Computed values

HSE predicts that K6AsBi [No. 187] (-1% biaxial strain in the (10-10) plane) has a lattice constant c of 10.54 Å, a density of 2.616 g/cm³, a mean distance to the nearest neighbour of 3.423 Å, a shortest distance from Bi to its first shell of neighbours of 3.461 Å, a longest distance from Bi to its first shell of neighbours of 3.991 Å and a strain normal to the (10-10) plane of 0.721 %.

HSE predicts that Na2AgTlF6 [R3] (-3% biaxial strain in the (11-20) plane) has a lattice constant c of 15.11 Å, a density of 5.219 g/cm³, a mean distance to the nearest neighbour of 2.202 Å, a shortest distance from Na to its first shell of neighbours of 2.232 Å, a longest distance from Na to its first shell of neighbours of 2.425 Å and a strain normal to the (11-20) plane of 3.053 %.

In experiments on C6H10O3 (P32), a = 9.834, c = 5.995 Å (180 K, diffraction). r²SCAN+D3(BJ) gives C6H10O3 [No. 145] a lattice constant c of 5.897 Å, a density of 1.364 g/cm³, a mean distance to the nearest neighbour of 1.128 Å, a shortest distance from O to its first shell of neighbours of 0.979 Å and a longest distance from O to its first shell of neighbours of 1.465 Å.

r²SCAN predicts that ZrTa2C3 [No. 139] (+1.2% uniaxial strain along [100]) has a lattice constant c of 13.58 Å, a density of 11.49 g/cm³, a mean distance to the nearest neighbour of 2.236 Å, a shortest distance from Ta to its first shell of neighbours of 2.218 Å, a longest distance from Ta to its first shell of neighbours of 2.282 Å and a mean transverse strain of -0.277 %.

GGA-PBEsol predicts that FePt4Ni4 [No. 139] (-2.4% uniaxial strain along [100]) has a lattice constant c of 3.774 Å, a density of 15.75 g/cm³, a mean distance to the nearest neighbour of 2.467 Å, a shortest distance from Ni to its first shell of neighbours of 2.459 Å, a longest distance from Ni to its first shell of neighbours of 2.715 Å and a mean transverse strain of 0.730 %.

r²SCAN gives In3Bi3Se7S [R3m] (+0.75% biaxial strain in the (11-20) plane) a lattice constant c of 20.58 Å, a density of 6.101 g/cm³, a mean distance to the nearest neighbour of 2.733 Å, a shortest distance from Se to its first shell of neighbours of 2.683 Å and a longest distance from Se to its first shell of neighbours of 2.988 Å.

Experiment gives C7H5F2NO (P21) a = 4.468, b = 8.486, c = 8.881 Å (single crystal, 123 K, single-crystal X-ray diffraction, on the paper's own axes). r²SCAN+D3(BJ) gives C7H5F2NO [No. 4] (remark: doubtful: two programs disagree under rVV10) a lattice constant c of 8.413 Å.

GGA-PBEsol gives Fe6CdSi [No. 166] (no spin) (remark: doubtful) a lattice constant c of 20.50 Å.

r²SCAN+D3(BJ) gives Zr4S2Se5Te [No. 156] (remark: doubtful) a lattice constant c of 24.72 Å.

r²SCAN predicts that GaAl2N2As [No. 156] (+1.5% biaxial strain in the (10-10) plane) has a lattice constant c of 17.20 Å, a density of 4.426 g/cm³, a mean distance to the nearest neighbour of 2.018 Å, a shortest distance from N to its first shell of neighbours of 1.911 Å, a longest distance from N to its first shell of neighbours of 2.016 Å and a strain normal to the (10-10) plane of -1.074 %.

GGA-PBEsol predicts that UAu2Sn [No. 166] (+0.75% uniaxial strain along [1-100]) has a lattice constant c of 11.99 Å, a density of 14.88 g/cm³, a mean distance to the nearest neighbour of 2.988 Å, a shortest distance from Au to its first shell of neighbours of 2.983 Å, a longest distance from Au to its first shell of neighbours of 3.027 Å and a mean transverse strain of -0.312 %.

r²SCAN predicts that MgZn3S2Te2 [No. 160] (remark: doubtful: two programs disagree under PBEsol) has a lattice constant c of 40.93 Å.

r²SCAN predicts that Ir2RhSe8 [No. 2] has a lattice constant c of 6.030 Å, a density of 8.517 g/cm³, a mean distance to the nearest neighbour of 2.465 Å, a shortest distance from Ir to its first shell of neighbours of 2.495 Å and a longest distance from Ir to its first shell of neighbours of 2.511 Å.

GGA-PBEsol gives VSn4 [No. 121] (+2% uniaxial strain along [100]) a lattice constant c of 6.443 Å, a density of 7.374 g/cm³, a mean distance to the nearest neighbour of 2.725 Å, a shortest distance from V to its first shell of neighbours of 2.725 Å, a longest distance from V to its first shell of neighbours of 2.743 Å and a mean transverse strain of -0.879 %.

rev-vdW-DF2 gives NaH2I [No. 11] (remark: doubtful) a lattice constant c of 9.684 Å and a mean distance to the nearest neighbour of 1.853 Å.

Measurements on unstrained URh2Ge2 (ThCr2Si2 type, I4/mmm) find a = 4.155, c = 9.771 Å (polycrystal). GGA-PBEsol gives URh2Ge2 [No. 139] (+0.8% uniaxial strain along [100]) a lattice constant c of 10.33 Å, a density of 11.59 g/cm³, a mean distance to the nearest neighbour of 2.568 Å, a shortest distance from Rh to its first shell of neighbours of 2.437 Å, a longest distance from Rh to its first shell of neighbours of 2.444 Å and a mean transverse strain of -0.301 %.

HSE gives Na4TeO5 [No. 79] (-0.5% biaxial strain in the (110) plane) a lattice constant c of 4.829 Å, a density of 3.875 g/cm³, a mean distance to the nearest neighbour of 2.053 Å, a shortest distance from Na to its first shell of neighbours of 2.294 Å, a longest distance from Na to its first shell of neighbours of 2.762 Å and a strain normal to the (110) plane of 0.181 %.

r²SCAN gives Sc4PdCu2Ga [No. 166] (+1% biaxial strain in the (11-20) plane) a lattice constant c of 23.03 Å, a density of 5.590 g/cm³, a mean distance to the nearest neighbour of 2.820 Å, a shortest distance from Cu to its first shell of neighbours of 2.808 Å, a longest distance from Cu to its first shell of neighbours of 3.344 Å and a strain normal to the (11-20) plane of -0.825 %.

r²SCAN predicts that MoRh6Ga [P4/mmm] (-1.2% uniaxial strain along [100]) has a lattice constant c of 3.824 Å, a density of 11.78 g/cm³, a mean distance to the nearest neighbour of 2.657 Å, a shortest distance from Rh to its first shell of neighbours of 2.644 Å, a longest distance from Rh to its first shell of neighbours of 2.738 Å and a mean transverse strain of 0.303 %.

In the lab, unstrained In6WO12 (R-3) shows a = 9.494, c = 8.952 Å. HSE gives In6WO12 [No. 148] (+1.5% biaxial strain in the (11-20) plane) a lattice constant c of 9.083 Å, a density of 7.447 g/cm³, a mean distance to the nearest neighbour of 2.020 Å, a shortest distance from In to its first shell of neighbours of 2.057 Å, a longest distance from In to its first shell of neighbours of 2.326 Å and a strain normal to the (11-20) plane of -1.509 %.

r²SCAN gives PbGe9 [I-4m2] (+1% biaxial strain in the (100) plane) a lattice constant c of 29.46 Å, a density of 5.760 g/cm³, a mean distance to the nearest neighbour of 2.505 Å, a shortest distance from Pb to its first shell of neighbours of 2.681 Å, a longest distance from Pb to its first shell of neighbours of 2.683 Å and a strain normal to the (100) plane of -0.601 %.

r²SCAN predicts that CuIn5 [P4/mmm] (-1.5% biaxial strain in the (100) plane) has a lattice constant c of 13.38 Å, a density of 7.694 g/cm³, a mean distance to the nearest neighbour of 2.988 Å, a shortest distance from In to its first shell of neighbours of 2.822 Å, a longest distance from In to its first shell of neighbours of 3.389 Å and a strain normal to the (100) plane of 1.934 %.

r²SCAN predicts that Ni2AuSn4 [No. 166] (+2.4% biaxial strain in the (11-20) plane) has a lattice constant c of 27.25 Å, a density of 9.243 g/cm³, a mean distance to the nearest neighbour of 2.653 Å, a shortest distance from Au to its first shell of neighbours of 2.710 Å, a longest distance from Au to its first shell of neighbours of 2.903 Å and a strain normal to the (11-20) plane of -2.135 %.

Experimentally, unstrained InSe (P-6m2) has a = 4.005, c = 16.64 Å (X-ray diffraction). Experimentally, unstrained InSe (phase not stated) has a density of 5.55 g/cm³. HSE06+D3 predicts that epsilon-indium monoselenide (+3.6% uniaxial strain along [11-20]) has a lattice constant c of 16.95 Å, a density of 5.270 g/cm³, a mean distance to the nearest neighbour of 2.638 Å, a shortest distance from In to its first shell of neighbours of 2.638 Å, a longest distance from In to its first shell of neighbours of 2.792 Å and a mean transverse strain of -1.018 %.

As measured, unstrained Sc6WO12 (R-3) has a = 9.21, c = 8.73 Å. HSE gives Sc6WO12 [No. 148] (+1% uniaxial strain along [1-100]) a lattice constant c of 8.720 Å, a density of 4.942 g/cm³, a mean distance to the nearest neighbour of 1.997 Å, a shortest distance from O to its first shell of neighbours of 1.911 Å, a longest distance from O to its first shell of neighbours of 2.236 Å and a mean transverse strain of -0.311 %.

Experimentally, unstrained Ti3Pd5 (tetragonal tP8, P4/mmm) has a = 3.263, c = 11.436 Å. r²SCAN gives Ti3Pd5 [No. 123] (+2.4% uniaxial strain along [100]) a lattice constant c of 11.42 Å, a density of 9.119 g/cm³, a mean distance to the nearest neighbour of 2.663 Å, a shortest distance from Pd to its first shell of neighbours of 2.613 Å, a longest distance from Pd to its first shell of neighbours of 3.353 Å and a mean transverse strain of -1.085 %.

Experimentally, unstrained ScPO4 (pretulite, I41/amd) has a density of 3.71 g/cm³ (calculated from X-ray cell). Experimentally, unstrained ScPO4 (zircon, I41/amd) has a = 6.574, c = 5.791 Å. r²SCAN predicts that zircon-type scandium phosphate (+0.8% uniaxial strain along [100]) has a lattice constant c of 5.790 Å, a density of 3.666 g/cm³, a mean distance to the nearest neighbour of 1.640 Å, a shortest distance from Sc to its first shell of neighbours of 2.163 Å, a longest distance from Sc to its first shell of neighbours of 2.262 Å and a mean transverse strain of -0.120 %.

r²SCAN+D3(BJ) gives ZrN2O6F2 [No. 164] (remark: doubtful) a lattice constant c of 5.708 Å.

In the lab, unstrained Bi2O2Se (I4/mmm) shows a = 3.891, c = 12.213 Å (diffraction). HSE predicts that bismuth oxyselenide [No. 139] (+0.75% uniaxial strain along [100]) has a lattice constant c of 12.22 Å, a density of 9.525 g/cm³, a mean distance to the nearest neighbour of 2.501 Å, a shortest distance from Se to its first shell of neighbours of 3.287 Å, a longest distance from Se to its first shell of neighbours of 3.904 Å and a mean transverse strain of -0.223 %.

HSE predicts that Sr2Sc2O5 [No. 123] (-2% uniaxial strain along [100]) has a lattice constant c of 7.892 Å, a density of 4.394 g/cm³, a mean distance to the nearest neighbour of 2.178 Å, a shortest distance from Sc to its first shell of neighbours of 1.961 Å, a longest distance from Sc to its first shell of neighbours of 2.085 Å and a mean transverse strain of 1.007 %.

r²SCAN predicts that MoCo4Al5 [No. 123] (-3% biaxial strain in the (100) plane) has a lattice constant c of 14.65 Å, a density of 6.631 g/cm³, a mean distance to the nearest neighbour of 2.448 Å, a shortest distance from Mo to its first shell of neighbours of 2.720 Å, a longest distance from Mo to its first shell of neighbours of 2.918 Å and a strain normal to the (100) plane of 3.561 %.

When unstrained Al2Cu (θ, I4/mcm) is measured, the density is 4.36 g/cm³. When unstrained Al2Cu (Al2Cu type (tI12), I4/mcm) is measured, a = 6.063, c = 4.872 Å. r²SCAN gives θ-Al2Cu (+2.4% biaxial strain in the (100) plane) a lattice constant c of 4.928 Å, a density of 4.398 g/cm³, a mean distance to the nearest neighbour of 2.531 Å, a shortest distance from Cu to its first shell of neighbours of 2.464 Å, a longest distance from Cu to its first shell of neighbours of 2.573 Å and a strain normal to the (100) plane of -2.051 %.